Calculated properties

formula; space group; system; method; remark; result; measured
monoclinic Pt3Cu7 intermetallic; C2/m, No. 12; -; GGA-PBEsol; -; "density of states within about 0.2 eV of the Fermi level 0.437 states/eV per atom; shear modulus (Hill average) 64.48 GPa; Young's modulus (Hill average) 175.0 GPa; Poisson's ratio (Hill average) 0.357; longitudinal speed of sound in a polycrystal 4.613 km/s; transverse speed of sound in a polycrystal 2.174 km/s"; -
BaPtAuBiSb; P21/m; -; MVS; -; density of states within about 0.2 eV of the Fermi level 0.344 states/eV per atom; -
tetragonal Ta2MnRu intermetallic; P4/mmm, No. 123; (110)-oriented surface, 8.7 Å thick film; optPBE-vdW; -; "density of states within about 0.2 eV of the Fermi level 0.684 states/eV per atom; largest spin moment on one atom 0.000 μB"; -
tetragonal LaY2Cu intermetallic; P4/mmm, No. 123; -; vdW-DF-C09; -; "density of states within about 0.2 eV of the Fermi level 1.360 states/eV per atom; mean Fermi velocity 2.788 10⁵ m/s"; -
tetragonal Hf4Ru3Ir intermetallic; I4/mmm, No. 139; (100)-oriented surface, 6.8 Å thick film; GGA-PBEsol; -; density of states within about 0.2 eV of the Fermi level 0.622 states/eV per atom; -
tetragonal In4GeS3; I4/mmm, No. 139; -; HISS; -; density of states within about 0.2 eV of the Fermi level 0.221 states/eV per atom; -
cubic niobium monoxide; Pm-3m, No. 221; -; r²SCAN; -; density of states within about 0.2 eV of the Fermi level 0.344 states/eV per atom; -
cubic Ca2PtPd intermetallic; Fm-3m, No. 225; (110)-oriented surface, 7.3 Å thick film; HSE; doubtful; density of states within about 0.2 eV of the Fermi level 0.255 states/eV per atom; -
Pd5Ag; Cmmm; -; rev-vdW-DF2; -; density of states within about 0.2 eV of the Fermi level 1.471 states/eV per atom; -
trigonal lanthanum bismuth selenide (La3Bi2Se); P-3m1, No. 164; (10-10)-oriented surface, 7.8 Å thick film; HSE03; -; density of states within about 0.2 eV of the Fermi level 0.608 states/eV per atom; -
Pd2AuZn; -; (110) film, about 9 Å thick; r²SCAN; -; density of states within about 0.2 eV of the Fermi level 0.241 states/eV per atom; -
tetragonal Nb3In intermetallic; P4/mmm, No. 123; -; HSE; -; density of states within about 0.2 eV of the Fermi level 0.476 states/eV per atom; -
orthorhombic Cu2SiTe3; Imm2, No. 44; -; vdW-DF3-opt1; -; density of states within about 0.2 eV of the Fermi level 0.133 states/eV per atom; -
hexagonal chromium rhodium arsenide (CrRhAs); P-62m, No. 189; -; AM05; not the ground state; "density of states within about 0.2 eV of the Fermi level 0.811 states/eV per atom; spin polarisation near the Fermi level 34.34 %; largest spin moment on one atom 3.232 μB"; ordered moment = 2.21 μB (for Cr, 3.5 K, neutron powder diffraction)
orthorhombic Ba6Mg2In intermetallic; Fmmm, No. 69; (100)-oriented surface, 6.1 Å thick film; HSE; -; density of states within about 0.2 eV of the Fermi level 0.830 states/eV per atom; -
Ga3Al2N2Sb3; Cm; -; GGA-PBEsol; -; "density of states within about 0.2 eV of the Fermi level 0.148 states/eV per atom; shear modulus (Hill average) 24.65 GPa; Young's modulus (Hill average) 66.17 GPa; Poisson's ratio (Hill average) 0.342; longitudinal speed of sound in a polycrystal 4.350 km/s; transverse speed of sound in a polycrystal 2.132 km/s"; -
CrMo2CN2; P-6m2; (11-20) surface, 8.5 Å film; GGA-PBEsol; -; density of states within about 0.2 eV of the Fermi level 0.496 states/eV per atom; -
SrMgPdAg; R3m; (11-20) surface, 11.5 Å film; GGA-PBEsol; -; density of states within about 0.2 eV of the Fermi level 0.449 states/eV per atom; -
TiCoSn; P63/mmc; (10-10) surface, 11.4 Å film; GGA-PBEsol; -; density of states within about 0.2 eV of the Fermi level 1.140 states/eV per atom; -
Sc2Fe2CSn2; C2/m; (010) surface, 8.4 Å film; r²SCAN; -; "density of states within about 0.2 eV of the Fermi level 0.447 states/eV per atom; spin polarisation near the Fermi level -4.17 %; largest spin moment on one atom 2.690 μB"; -
orthorhombic ZrTa3Ga2 intermetallic; Fmm2, No. 42; -; HSE; -; density of states within about 0.2 eV of the Fermi level 0.415 states/eV per atom; -
tetragonal Sc2NbZn intermetallic; P4/mmm, No. 123; (110)-oriented surface, 4.3 Å thick film; HSE03; -; density of states within about 0.2 eV of the Fermi level 0.732 states/eV per atom; -
rhombohedral Sc4Ru3Ga intermetallic; R-3m, No. 166; (10-10)-oriented surface, 5.2 Å thick film; WC; -; density of states within about 0.2 eV of the Fermi level 0.630 states/eV per atom; -
tetragonal lutetium cobalt germanide (LuCo2Ge2); I4/mmm, No. 139; (100)-oriented surface, 7.7 Å thick film; GGA-PBEsol; -; density of states within about 0.2 eV of the Fermi level 0.787 states/eV per atom; -